First-principles data

r²SCAN gives Cd₂Zn₅O₇ (space group R3m, no. 160) an a of 3.292 Å, a lattice parameter c of 57.89 Å, a density of 6.085 g/cc and an average distance from each atom to its closest neighbor of 2.000 Å.
HSE06 gives Ba₃SeO₆ (space group R3̄, no. 148) an a of 6.117 Å, a lattice parameter c of 14.53 Å, a density of 6.212 g/cc, an average distance from each atom to its closest neighbor of 2.072 Å and a mean bond length at the Ba site for 6-fold coordination of 2.745 Å.
r²SCAN gives GaAl₂As₃ (space group I4̄m2, no. 119) (at a pressure of 2 GPa) an a of 3.982 Å, a lattice parameter c of 16.85 Å, a density of 4.330 g/cc, an average distance from each atom to its closest neighbor of 2.435 Å, a shortest Ga–neighbor distance in the first coordination shell of 2.438 Å and a d_max from Ga to its first coordination shell of 2.438 Å.
r²SCAN predicts that Cs₂Na₂HfTe₄ (space group C222, no. 21) has an a of 7.272 Å, a lattice parameter b of 15.30 Å, a lattice parameter c of 7.197 Å, a density of 4.150 g/cc and an average distance from each atom to its closest neighbor of 3.097 Å.
r²SCAN predicts that Cd2SeTe (space group R3m) (+2% uniaxial strain along [0001]) has an a of 4.463 Å, a lattice parameter c of 22.44 Å, a density of 5.551 g/cc, an average distance from each atom to its closest neighbor of 2.715 Å, a shortest Se–neighbor distance in the first coordination shell of 2.671 Å and a d_max from Se to its first coordination shell of 2.711 Å.
GGA-PBEsol gives Mg₄Cd₂TeSe₅ (space group P1, no. 1) (-1% uniaxial deformation along [001]) an a of 7.407 Å, a lattice parameter b of 7.445 Å, a lattice parameter c of 7.355 Å, a density of 4.212 g/cc, an average distance from each atom to its closest neighbor of 2.592 Å and a shortest Mg–neighbor distance in the first coordination shell of 2.554 Å.
r²SCAN gives ZrPd₂In (space group Fm3̄m, no. 225) an a of 6.581 Å, a density of 9.764 g/cc and an average distance from each atom to its closest neighbor of 2.849 Å. Experiment gives it a = 6.553 Å (polycrystal, powder X-ray diffraction).
HSE06 gives Ba2BiNbO6 (space group C2/m) an a of 10.43 Å, a lattice parameter b of 6.029 Å, a lattice parameter c of 6.086 Å, a density of 7.150 g/cc, an average distance from each atom to its closest neighbor of 2.163 Å and a conventional unit-cell parameter β of 125.3 deg.
HSE06 gives LaBiAl2O6 (space group Imm2) (+3% uniaxial strain along [100]) an a of 5.526 Å, a lattice parameter b of 7.442 Å, a lattice parameter c of 5.420 Å, a density of 7.417 g/cc, an average distance from each atom to its closest neighbor of 1.975 Å and a shortest Bi–neighbor distance in the first coordination shell of 2.338 Å.
r²SCAN gives HgSiF6 (space group R-3) an a of 5.005 Å, a lattice parameter c of 13.78 Å, a density of 5.709 g/cc and an average distance from each atom to its closest neighbor of 1.772 Å.
r²SCAN predicts that calcium titanate (space group Imma, no. 74) has an a of 5.422 Å, a lattice parameter b of 7.601 Å, a lattice parameter c of 5.431 Å, a density of 4.034 g/cc, an average distance from each atom to its closest neighbor of 2.025 Å and a mean bond length at the Ca site for 5-fold coordination of 2.412 Å. In experiments on CaTiO3 (orthorhombic phase II, Pnma), the density is 4.1 g/cm³ (298 K).
r²SCAN gives Cr3N (space group P6322) (-4.5% biaxial strain in the (0001) plane) an a of 4.424 Å, a lattice parameter c of 4.501 Å, a density of 7.399 g/cc, an average distance from each atom to its closest neighbor of 1.876 Å, a shortest Cr–neighbor distance in the first coordination shell of 1.876 Å and a d_max from Cr to its first coordination shell of 1.876 Å.
r2SCAN+rVV10 predicts that AlSiTe₃ (space group C2/m, no. 12) (biaxial ε∥ = +1%, (001) plane) has an a of 6.924 Å, a lattice parameter b of 12.00 Å, a lattice parameter c of 7.509 Å, a density of 4.894 g/cc, an average distance from each atom to its closest neighbor of 2.540 Å and a shortest Al–neighbor distance in the first coordination shell of 2.844 Å.
r²SCAN predicts that SrCaAu₂Ga₂ (space group P3̄m1, no. 164) has an a of 4.574 Å, a lattice parameter c of 7.670 Å, a density of 7.900 g/cc and an average distance from each atom to its closest neighbor of 2.850 Å.
r²SCAN predicts that B2 TiCo has an a of 2.987 Å, a density of 6.654 g/cc, an average distance from each atom to its closest neighbor of 2.587 Å, a shortest Co–neighbor distance in the first coordination shell of 2.587 Å and a d_max from Co to its first coordination shell of 2.587 Å. Measurements on TiCo (Pm-3m) find a = 2.995 Å (CsCl type).
r²SCAN gives CaMgZnAl (space group F4̄3m, no. 216) an a of 6.961 Å, a density of 3.086 g/cc, an average distance from each atom to its closest neighbor of 3.014 Å, a shortest Zn–neighbor distance in the first coordination shell of 3.014 Å and a d_max from Zn to its first coordination shell of 3.014 Å.
HSE06 predicts that Sr₃Zn₃BiAs₂H₃ (space group R3, no. 146) (at a pressure of 7.5 GPa) has an a of 7.295 Å, a lattice parameter c of 13.80 Å, a density of 6.429 g/cc, an average distance from each atom to its closest neighbor of 2.086 Å, a shortest Sr–neighbor distance in the first coordination shell of 2.436 Å and a d_max from Sr to its first coordination shell of 2.478 Å.
r²SCAN predicts that CaF2-type nickel disilicide has an a of 5.386 Å, a density of 4.883 g/cc and an average distance from each atom to its closest neighbor of 2.332 Å. Experimentally, it has a = 5.395 Å (fluorite) and a density of 4.83 g/cm³.
HSE06 gives MgB₂C₂ (space group Pnnm, no. 58) an a of 4.608 Å, a lattice parameter b of 7.214 Å, a lattice parameter c of 2.759 Å, a density of 2.533 g/cc and an average distance from each atom to its closest neighbor of 1.717 Å.
r2SCAN+rVV10 predicts that GeBi₂Te₄ (space group R3̄m, no. 166) (-1% uniaxial deformation along [0001]) has an a of 4.342 Å, a lattice parameter c of 41.55 Å, a density of 7.348 g/cc, an average distance from each atom to its closest neighbor of 3.027 Å, a shortest Bi–neighbor distance in the first coordination shell of 3.050 Å and a d_max from Bi to its first coordination shell of 3.256 Å. When unstrained GeBi2Te4 (hexagonal, R-3m) is measured, the density is 7.54 g/cm³ (experimental density). When unstrained GeBi2Te4 (trigonal, R-3m) is measured, a = 4.318, c = 41.259 Å (XRD).
r²SCAN predicts that barium oxide (space group P6₃mc, no. 186) has an a of 4.469 Å, a lattice parameter c of 11.29 Å, a density of 5.218 g/cc and an average distance from each atom to its closest neighbor of 2.562 Å. Experiment gives BaO (rock salt, Fm-3m) a density of 5.992 g/cm³ (298 K, X-ray density).
HSE06 gives SrGeF6 (space group R-3m) an a of 7.170 Å, a lattice parameter c of 6.862 Å, a density of 4.472 g/cc and an average distance from each atom to its closest neighbor of 1.911 Å.
HSE06+D3 predicts that bcc sulfur hexafluoride (space group Im3̄m, no. 229) (remark: doubtful: two programs disagree under rev-vdW-DF2) has an a of 5.768 Å. In experiments on SF6 (Im-3m), a = 5.89 Å (190 K, neutron powder diffraction).
r²SCAN predicts that SnGe₇C₄ (space group P3m1, no. 156) (-0.5% uniaxial deformation along [112̄0]) has an a of 3.523 Å, a lattice parameter c of 17.83 Å, a density of 5.872 g/cc, an average distance from each atom to its closest neighbor of 2.087 Å, a shortest Ge–neighbor distance in the first coordination shell of 1.968 Å and a d_max from Ge to its first coordination shell of 2.446 Å.